When Ga$_4$Al$_4$Se$_7$S (No. 156) is calculated with rVV10 (remark: without LO-TO splitting), the highest zone-center phonon is 441 cm⁻¹.
When SrC$_2$ (No. 12) is calculated with PBEsol, the volume is 18.8 Å³ per atom. As measured, SrC2 (I4/mmm) has a volume of 19.09 Å³/atom (diffraction).